Crystal  Space group  System  Functional  Remark  Result  experiment
monoclinic InSe  -  -  PBE0  -  theoretical band gap 1.73 eV  InSe (phase not stated): band gap 1.2 eV
low quartz (SiO2)  -  -  GGA-PBE  -  mean high-frequency relative permittivity 2.464  electronic permittivity 2.4 (α-quartz)
Mg3ZnO4  Cmmm  -  RPBE  -  theoretical band gap 3.11 eV  -
orthorhombic LuYIn2O6  Imm2, no. 44  -  GGA-PBEsol  -  theoretical minimum direct band gap 2.088 eV  -
In5AlP4As2  P3m1  -  r²SCAN  -  cell volume per atom 25.7 Å3/atom  -
tetragonal TiTaO4  I41md, no. 109  -  SevenNet-l3i5 (machine-learned potential)  -  cell volume per atom 11.5 Å3/atom  -
monoclinic SbSeS  C2/m, no. 12  -  r²SCAN  doubtful: it includes the strain energy of another functional's geometry  ΔH_f -0.21 eV atom⁻¹  -
monoclinic Hf2ZrC3  P2/m, no. 10  -  GGA-PBE  -  ΔH_f -1.01 eV atom⁻¹  -
tetragonal WMoO6  P4/n, no. 85  +1.5% (001) biaxial strain, out-of-plane dimension fixed  GGA-PBE  -  average nearest-neighbor distance 1.825 Å; minimum first-shell distance around W 1.749 Å; longest W bond length in the first coordination shell 1.922 Å  -
monoclinic In2GeSiO7  Cm, no. 8  ε_biax = -1% in the (001) plane  GGA-PBEsol  -  cell length a 6.515 Å; cell length b 8.659 Å; c 4.881 Å; density ρ 5.442 g/cm3; average nearest-neighbor distance 1.760 Å; minimum first-shell distance around Si 1.608 Å  -
Cr2AsP7  Cc  -  GGA-PBE  -  cell length a 5.231 Å; cell length b 10.87 Å; c 11.14 Å; conventional unit cell angle β 94.60 °  -
cubic CaMnO3  -  at 7.5 gigapascals  mBJ  -  maximum atom-resolved spin moment 2.443 μB  CaMnO3 (Pnma) at ambient pressure: ordered moment 2.6 μB (for Mn)
NaMo6Se8  R-3  at 8 GPa  GGA-PBEsol  -  cell length a 9.061 Å; c 11.53 Å; density ρ 7.480 g/cm3; average nearest-neighbor distance 2.501 Å; minimum first-shell distance around Mo 2.483 Å; longest Mo bond length in the first coordination shell 2.767 Å  NaMo6Se8 (R-3) at ambient pressure: a = 9.572, c = 11.716 Å (300 K, diffraction)
rhombohedral PbGe3  R3m, no. 160  -  DFT-LDA  -  wavenumber of the lowest-lying optical phonon at the Brillouin zone centre (negative if imaginary) 44.08 cm-1  -
HfSi2O6  C2  -  r²SCAN  -  cell volume per atom 15.2 Å3/atom  -
orthorhombic CaYb  Pmmn, no. 59  -  GGA-PBEsol  -  wavenumber of the lowest-lying optical phonon at the Brillouin zone centre (negative if imaginary) 18.66 cm-1  -
Hf2CrN3  P-6m2  at 4 GPa  DFT-LDA  -  cell volume per atom 10.1 Å3/atom  -
rock-salt AgF  Fm-3m  +1% biaxial strain in the (110) plane, other dimensions held  GGA-PBEsol  -  average nearest-neighbor distance 2.452 Å; minimum first-shell distance around F 2.452 Å; longest F bond length in the first coordination shell 2.464 Å  -
hexagonal TaNb2N3  P-6m2, no. 187  -  GGA-PBEsol  -  cell volume per atom 10.6 Å3/atom  -
InBN2  P3m1  -  r2SCANh  -  theoretical minimum direct band gap 1.711 eV  -
tetragonal Ba2HgZnO4  P4/mmm, no. 123  -  GGA-PBE  -  cell length a 4.049 Å; c 9.439 Å; density ρ 6.489 g/cm3; average nearest-neighbor distance 2.196 Å; minimum first-shell distance around Hg 2.013 Å; longest Hg bond length in the first coordination shell 2.013 Å  -
tetragonal Sn2GeSiO8  I-4, no. 82  -  PW91  doubtful: it includes the strain energy of another functional's geometry  ΔH_f -1.77 eV atom⁻¹  -
cubic VCoSi  F-43m, no. 216  -  GGA-PBE  -  single-crystal elastic constant C44 112.9 GPa; polycrystalline Poisson's ratio ν (Hill average) 0.268; longitudinal wave speed c_L in a polycrystal 7.619 km/s; isotropic aggregate V_S 4.290 km/s; elastic Debye temperature θ_D 600.4 K  -
trigonal Ge3Br2I4  P-3m1, no. 164  ε_biax = -2% in the (0001) plane  HSE06@PBE  -  theoretical minimum direct band gap 1.872 eV  -
cubic MoN  F-43m, no. 216  -  PBE+D3(BJ)  -  cell volume per atom 12.3 Å3/atom  MoN (P63mc): volume 10.01 Å³/atom (diffraction)
Co6AgNi  P-6m2  -  PET-OMat-S (machine-learned potential)  -  wavenumber of the lowest-lying optical phonon at the Brillouin zone centre (negative if imaginary) 97.40 cm-1  -
triclinic AlCu  P-1, no. 2  -1% axial strain in the [001] direction  DFT-LDA  -  density of electronic states g(E) within roughly 0.2 eV on either side of the Fermi level 0.212 states/eV per atom  -
orthorhombic Ag3Cu3Bi2  Pmm2, no. 25  ε_biax = +3% in the (001) plane  optB88-vdW  -  density of electronic states g(E) within roughly 0.2 eV on either side of the Fermi level 0.385 states/eV per atom  -
hexagonal TaNbP2  P-6m2, no. 187  -  PET-OMAD-S (machine-learned potential)  -  K_0 177 GPa  -
orthorhombic ZrTiFe2H2  Amm2, no. 38  -  GGA-PBEsol  -  density of electronic states g(E) within roughly 0.2 eV on either side of the Fermi level 0.831 states/eV per atom; maximum atom-resolved spin moment 0.000 μB  -
tetragonal ScBa2BiO6  P4/mmm, no. 123  +4.5% (001) biaxial strain, out-of-plane dimension fixed  PET-OMat-S (machine-learned potential)  -  strain-induced change in total energy 49.30 meV/atom; average in-plane normal stress (+ tensile, − compressive) 10.01 GPa  -
hexagonal W5N6  P63/mcm, no. 193  -  r²SCAN  -  theoretical band gap 0.00 eV  -